First-principles data

crystal; symmetry; system; theory; remark; result; lab value
Sc2CuSnN4; P-6m2; -; PET-OMAD-S (machine-learned potential); without LO-TO splitting; highest optical phonon frequency at Γ 669 1/cm; -
TaSbO₅; No. 63; under 6 GPa pressure; PBE; -; calculated Eg (direct) 2.095 eV; -
ScGaAs₂O₈; No. 81; -; PBEsol; -; "arithmetic mean of the Voigt and Reuss shear moduli 10.42 GPa; E_VRH 25.93 GPa; C11 38.18 GPa; C12 -4.33 GPa; C13 13.65 GPa"; -
Hf₄WC₅; No. 166; -; PBE; -; "density ρ 13.16 g/cm³; mean nearest-neighbour distance 2.280 angstrom; lattice parameter a 3.244 angstrom; c 39.78 angstrom; avg. NN distance at the Hf site (6 neighbors) 2.312 angstrom"; -
Co₄HfNbSi₄; No. 65; -; PBE; -; cell volume per atom 13.2 Å^3/atom; -
Li₄CoZnIn₂; No. 160; +0.8% biaxial strain parallel to (10-10); PBEsol; -; "electronic density of states near the Fermi level (within about 0.2 eV) 0.459 states/eV per atom; strain energy 0.719 meV per atom; average in-plane normal stress (+ tensile, − compressive) 0.880 GPa"; -
NbO₂; No. 141; -; AM05; doubtful: it includes the strain energy of another functional's geometry; formation enthalpy -2.49 eV per atom; NbO2 (I41/a): formation enthalpy = -796.2 kJ/mol (298 K)
antifluorite Li₂S; No. 225; ε_biax = +3.6% in the (110) plane, all other strains zero; PBE; -; "strain energy 11.15 meV per atom; average in-plane normal stress (+ tensile, − compressive) 3.171 GPa"; -
rocksalt VN; -; -; PBE; -; compression modulus 316 GPa; VN (Fm-3m): bulk modulus = 267.7 GPa (film, from elastic constants measured by line-focus acoustic microscopy)
Zn₆HgTe₇; No. 160; -; PET-OMAD-S (machine-learned potential); without LO-TO splitting; highest optical phonon frequency at Γ 198 1/cm; -
NaFeF₃; No. 63; spin polarisation off; PBEsol; doubtful; energy difference E − E(FM start) 1572 meV per Fe atom; -
PtNiCu₂Al₄; No. 47; -; PET-OMat-S (machine-learned potential); without LO-TO splitting; highest optical phonon frequency at Γ 369 1/cm; -
PbSnO₂; No. 160; ε_biax = +3% in the (0001) plane, all other strains zero; HSE06@PBE; -; calculated Eg (direct) 1.873 eV; -
ordered Hf₀.₅Zr₀.₅Se₁.₅Te₀.₅; No. 156; -; MS2; -; electronic density of states near the Fermi level (within about 0.2 eV) 0.167 states/eV per atom; -
GdRu₄B₄; No. 86; -; PBE+U; -; highest spin magnetic moment among all atomic sites 6.890 Bohr magnetons; -
ordered Ba₀.₅Sr₀.₅TaO₃; No. 44; lattice parameters set to BaSrRu₂O₆ values; PBEsol; -; "mean nearest-neighbour distance 2.134 angstrom; avg. NN distance at the Ta site (6 neighbors) 1.973 angstrom"; -